Simulation summary

FeZnSSe (Cm), +2.4% biaxial strain in the (001) plane by PBE => lattice parameter a 6.871 Å, cell length b 4.020 Å, length of lattice vector c 6.654 Å, crystal density 4.446 g/cm3, average nearest-neighbor distance 2.380 Å, minimum first-shell coordination distance d_min of S 2.342 Å
AlB2-type TaB2 (P6/mmm), +0.75% biaxial strain in the (0001) plane by PBE => lattice parameter a 3.121 Å, length of lattice vector c 3.305 Å, crystal density 12.07 g/cm3, average nearest-neighbor distance 2.016 Å, minimum first-shell coordination distance d_min of Ta 2.445 Å, maximum first-shell bond length around tantalum 2.445 Å; vs observed: unstrained TaB2 (AlB2-type hexagonal, P6/mmm): a = 3.087, c = 3.247 Å (ceramic, X-ray diffraction); unstrained TaB2 (hexagonal, P6/mmm): density 12.54 g/cm³ (theoretical density from lattice)
Ba2 Ir1 O6 Sr1 (Fm-3m, #225) by PBEsol (remark: not the ground state) => ΔEf -2.1 eV per atom
B2 N1 P1 (P3m1, #156), +2% axial strain in the [0001] direction by GFN1-xTB (tight binding) => E(ε) − E(0) 6.411 meV atom⁻¹, uniaxial stress (+ tensile, − compressive) 11.29 GPa